DFT results

## bct tin (No. 139)
r2SCAN meta-GGA results
compression modulus: 51 GPa
measured: bulk modulus 56.65 GPa (body-centered tetragonal, high-pressure phase, extrapolated to zero pressure, diamond anvil XRD)

## In3GaAs3Sb (Amm2)
HSE06 hybrid DFT results
compression modulus: 57 GPa

## RhAl (rhodium aluminide) (No. 198)
r2SCAN meta-GGA results
compression modulus: 195 GPa

## Na2TeO4 (I4/mmm)
DFT (PBEsol) results
compression modulus: 92 GPa

## Cu5AuAgIn5 intermetallic (No. 8)
SevenNet-l3i5 (machine-learned potential) results
compression modulus: 72 GPa

## MgHgZn2Se2S2 (No. 8)
r2SCAN meta-GGA results
compression modulus: 60 GPa

## RhCu2Al4 intermetallic (No. 65)
r2SCAN meta-GGA results
compression modulus: 142 GPa

## IrRh7 intermetallic (No. 225)
HSE06 hybrid DFT results
compression modulus: 308 GPa

## Ru9Pt intermetallic (No. 187)
SevenNet-0 (machine-learned potential) results
compression modulus: 285 GPa

## copper niobium oxide CuNbO3 (No. 12)
SevenNet-l3i5 (machine-learned potential) results
compression modulus: 58 GPa

## In3P2Sb (No. 139)
HISS results
compression modulus: 76 GPa

## Y4Pt4Ga intermetallic (No. 12)
SevenNet-0 (machine-learned potential) results
compression modulus: 104 GPa

## manganese cobalt phosphide MnCoP2 (No. 123), under 6 GPa
HSE06 hybrid DFT results
compression modulus: 278 GPa

## CuCl (cuprous chloride) (No. 216), lattice fixed to that of CuBr
PET-MAD-S 1.6 (machine-learned potential) results
compression modulus: 20 GPa
measured: CuCl (F-43m): bulk modulus 38.1 GPa (powder, high-pressure neutron diffraction)

## Mo4IrRhNi2 intermetallic (No. 123)
PET-OMat-S (machine-learned potential) results
compression modulus: 254 GPa

## CaYCo2Al intermetallic (No. 44)
MACE-MPA-0 (machine-learned potential) results
compression modulus: 74 GPa

## Ca2Pt2Li intermetallic (No. 71)
DFT (PBEsol) results
compression modulus: 71 GPa

## MnNi5 (Imm2)
PET-OMat-S (machine-learned potential) results
remark: not the ground state
compression modulus: 103 GPa

## Fe9Co2Ni intermetallic (No. 123)
DFT (PBEsol) results
compression modulus: 210 GPa

## IrSbTe (P21/c)
r2SCAN meta-GGA results
compression modulus: 127 GPa

## Zn2Cd3SSe4 (No. 44)
DFT (PBEsol) results
compression modulus: 59 GPa

## Au8Zn2Tl intermetallic (No. 12)
PET-MAD-S 1.6 (machine-learned potential) results
remark: doubtful: it relaxed to a cell whose proportions differ from the given one's by over 8%
compression modulus: 96 GPa

## lead titanium tin oxide PbTi2SnO6 (No. 225)
SevenNet-l3i5 (machine-learned potential) results
compression modulus: 174 GPa

## Ga7Sb3As4 (R3m)
MACE-MPA-0 (machine-learned potential) results
compression modulus: 52 GPa

## LiYPo2 (No. 166)
PET-MAD-S 1.6 (machine-learned potential) results
compression modulus: 33 GPa

## vanadium iridium nitride V3IrN (No. 221)
DFT (PBEsol) results
compression modulus: 288 GPa

## Hg3PI3 (No. 6), lattice fixed to that of Hg3AsI3
PET-OMAD-S (machine-learned potential) results
compression modulus: 14 GPa

## barium nickel germanide BaNi2Ge (No. 194)
SevenNet-l3i5 (machine-learned potential) results
compression modulus: 70 GPa

## Sr2MgGa2As4 (C2/m)
MACE-MPA-0 (machine-learned potential) results
compression modulus: 42 GPa

## TiCoNiAl intermetallic (No. 93)
r2SCAN meta-GGA results
compression modulus: 185 GPa

## AgGe2As3 (No. 44)
PET-OMat-S (machine-learned potential) results
compression modulus: 54 GPa

## HfTa2Cu3Zn6 intermetallic (No. 35)
DFT (PBEsol) results
compression modulus: 135 GPa